## Cs4PtP2S8 (No. 2)
r2SCAN+rVV10 results
volume: 30.0 A^3/atom

## Y2Ni3RhGa4 (No. 115)
r²SCAN results
volume: 16.3 A^3/atom

## NdDyH2I4 (No. 187)
r2SCAN+rVV10 results
volume: 27.4 A^3/atom

## Na2YCl5 (Cmcm)
r2SCAN+rVV10 results
volume: 29.2 A^3/atom

## FrTbO2 (No. 194)
r²SCAN results
volume: 19.4 A^3/atom

## Rb2BaSn2Te4 (C2/m)
r2SCAN+rVV10 results
volume: 39.2 A^3/atom

## SrPuO2I (No. 11)
r2SCAN+rVV10 results
volume: 24.2 A^3/atom

## zirconium diantimonide (No. 140)
r²SCAN results
volume: 24.4 A^3/atom
lab value: ZrSb2 (Pnnm): volume = 24.13 Å³/atom (diffraction)